DFT results

C1 O2 [Pbcn], external pressure of 4.5 GPa
functional: PET-MAD-S 1.6+D3(BJ) (machine-learned potential)
volume: 11.3 Å³/atom
observed: C1 O2 (Pa-3) at ambient pressure: volume = 14.82 Å³/atom (150 K, diffraction)

Gd2CoAl4Si2 [I4/mmm]
functional: r2SCAN
density of states within about 0.2 eV of the Fermi level: 0.305 states/eV per atom
spin polarisation near the Fermi level: -18.42 %
largest spin moment on one atom: 6.863 μB

CsRb3P2Br10 [Pmm2], at 1.5 GPa
functional: HSE06
computed band gap: 3.03 eV

Al1 Ni1 O3 [R3c]
functional: PBEsol
elastic Debye temperature: 760.9 K

Co6 Ge4 Pt1 [P3m1], biaxially strained by -1.5% in the (0001) plane
functional: PBEsol
magnetic moment: 0.32 μB/atom

Mo2 S6 Ti1 [Cm], biaxially strained by -1% in the (100) plane
functional: r2SCAN+D3(BJ)
longest distance from Mo to its first shell of neighbours: 2.437 Å
strain normal to the (100) plane: 0.855 %

Sr2NF [Fd-3m]
functional: HSE06
remark: doubtful
hole mass (harmonic mean over directions): 5.043 m_e

Cr1 Pb1 Rh2 [I4/mmm], biaxially strained by +1% in the (001) plane
functional: r2SCAN
density of states within about 0.4 eV of the Fermi level: 0.584 states/eV per atom
largest spin moment on one atom: 3.421 μB
energy relative to the unstrained cell: 1.834 meV/atom
mean in-plane stress, positive in tension: 1.722 GPa

Ta2CoAl3 [R-3m]
functional: v2-sregTM
density of states within about 0.2 eV of the Fermi level: 0.789 states/eV per atom

Hg2 Mg1 N4 W1 [I-42m]
functional: PET-MAD-S 1.6 (machine-learned potential)
lowest optical phonon at the zone centre (negative if imaginary): 49.52 cm⁻¹

Co1 Cu1 Ni2 Pd4 [P4mm], biaxially strained by +1% in the (001) plane
functional: PBEsol
strain normal to the (001) plane: -1.433 %

Co4 Hf3 V1 [P4/mmm], biaxially strained by -1% in the (001) plane
functional: SevenNet-l3i5 (machine-learned potential)
energy relative to the unstrained cell: 1.028 meV/atom
mean in-plane stress, positive in tension: -0.980 GPa

C6H9InF3NO [P21/c]
functional: SevenNet-l3i5+D3(BJ) (machine-learned potential)
remark: doubtful: the cell is unstable against strain in DFT
shear modulus (Hill average): 5.50 GPa
Young's modulus (Hill average): 14.91 GPa
Poisson's ratio (Hill average): 0.357

MgLu2O4 [Cmce]
functional: HSE06+BSE
refractive index at 589 nm with excitons: 2.094

Br3 Cl4 Cs4 I1 Pb2 [Amm2]
functional: HSE06
computed smallest direct gap: 3.304 eV
hole mass (harmonic mean over directions): 0.416 m_e
median energy of the optical transitions: 8.028 eV

FeMn5 [P4/mmm]
functional: PBEsol
remark: doubtful; without LO-TO splitting
highest zone-center phonon: 293 cm-1